First-principles data

formula & symmetry & experiment & theory & result \\
\hline
Br$_3$IMo & P$\bar{1}$ & - & r²SCAN+rVV10 & computed E$_g$ (direct) 1.23 eV \\
Ag$_2$BS$_3$Tl & Pmmn & - & HSE06 & computed E$_g$ (direct) 2.51 eV \\
CuNbO3 & R3c & CuNbO3 (C2/m): smallest direct gap 2.09 eV (powder, diffuse reflectance) & HSE06 & computed E$_g$ (direct) 1.84 eV \\
Rb2NiPdF6 & R3m & - & r²SCAN+U & computed E$_g$ (direct) 2.32 eV \\
AuClI$_2$ & Cm & - & r²SCAN+rVV10 & computed E$_g$ (direct) 1.32 eV \\
PI3 & P213 & PI3 (hexagonal, P63): density 4.18 g/cm³ (X-ray density) & HSE06+D3 & computed E$_g$ (direct) 2.87 eV; theoretical density 4.38 g/cm³; formation energy with respect to competing phases 24 meV per atom \\
Cl$_2$CuNa$_3$Se & R$\bar{3}$m & - & HSE06 & computed E$_g$ (direct) 1.62 eV \\
Ag$_2$Bi$_2$CaSr & P3m1 & - & HSE06+D3 & computed E$_g$ (direct) 0.29 eV; theoretical density 8.13 g/cm³; formation energy with respect to competing phases 6 meV per atom \\
β-SbO2 & C2/c & SbO2 (Pna21): band gap 3.26 eV (powder, UV-vis absorption at room temperature) & HSE06 & computed E$_g$ (direct) 3.57 eV \\
SrCa2MoO6 & P-1 & - & HSE06 & computed E$_g$ (direct) 3.92 eV \\
CuGaGe$_2$N$_4$ & Pc & - & HSE06 & computed E$_g$ (direct) 1.99 eV \\
Sr2NbMoO6 & P21/c & - & HSE06 & computed E$_g$ (direct) 1.66 eV; theoretical density 5.92 g/cm³ \\